Simulation summary

- Al₃Ga₂P₅ in Cm, No. 8, +0.75% axial strain in the [100] direction: rSCAN volume 20.6 Å³ per atom
- Ba2SrRuO6 in Fm-3m: MS-PBEl volume 16.0 Å³ per atom
- Ag₂V₃TiZr₆ in I4mm, No. 107: SevenNet-l3i5 (machine-learned potential) volume 19.2 Å³ per atom
- Cu₅Hg in P6̄2m, No. 189: LDA volume 12.2 Å³ per atom
- SnMgS₂ in P4/mmm, No. 123: PBEsol volume 20.9 Å³ per atom
- CuFe₂Zr₃ in P4/mmm, No. 123: SevenNet-l3i5 (machine-learned potential) volume 16.8 Å³ per atom
- Cd₂MgTe₃ in C2, No. 5: PET-MAD-S 1.6 (machine-learned potential) volume 30.9 Å³ per atom
- AlB2-type TiB₂ in P6/mmm, No. 191, +2.4% axial strain in the [112̄0] direction: BLYP volume 9.0 Å³ per atom [expt.: unstrained TiB2 (P6/mmm): volume 8.55 Å³/atom (diffraction)]